Simulation summary

PET-OMat-S (machine-learned potential) predicts that Al4Ni5Ta [P4/mmm, #123] has a bulk elastic modulus of 167 GPa.

GGA-PBEsol predicts that Bi2O2Te [I4/mmm, #139] (+3% [001] uniaxial strain) has an average DOS within approximately ±0.2 eV of the Fermi level of 0.074 states/eV per atom, an energy relative to the unstrained structure of 4.397 meV per atom and an applied uniaxial stress (σ > 0 for tension) of 2.362 GPa.

r²SCANh gives CdO4Zn3 [P-43m, #215] a theoretical smallest direct gap of 1.581 eV. In the lab, CdO4Zn3 (alloy, P63mc) shows a band gap of 2.46 eV (film, near-band-edge luminescence).

GGA-PBEsol predicts that AgNPdSr2 [P4/mmm, #123] has an atomic volume of 21.8 Å^3/atom.